{"formula": "ordered RbK₀.₂₅Na₀.₂₅Li₀.₅Te", "sg": "I4̄2m, #121", "case": "on the lattice of Rb4NaAgLi2Te4", "xc": "PET-OMat-S (machine-learned potential)", "K_0 [GPa]": 23}
{"formula": "Cu₄HfSc₅", "sg": "P4/mmm, #123", "xc": "PET-OMat-S (machine-learned potential)", "K_0 [GPa]": 83}
{"formula": "PbZnY", "sg": "P6₃/mmc, #194", "xc": "DFT (PBEsol)", "K_0 [GPa]": 66}
{"formula": "MgNbCu4", "sg": "F-43m", "xc": "PET-OMAD-S (machine-learned potential)", "K_0 [GPa]": 128}
{"formula": "PbRhHf", "sg": "Pnma, #62", "xc": "DFT (r2SCAN)", "K_0 [GPa]": 107}
{"formula": "Ba3LaAu4", "sg": "P4/mmm", "xc": "PET-OMat-S (machine-learned potential)", "K_0 [GPa]": 37}
{"formula": "zinc-blende CuI", "xc": "DFT (PBEsol)", "K_0 [GPa]": 48, "observed": "bulk modulus 36.6 GPa (powder, high-pressure neutron diffraction)"}
{"formula": "ScTiBr₆", "sg": "R3̄, #148", "xc": "SevenNet-l3i5 (machine-learned potential)", "K_0 [GPa]": 19}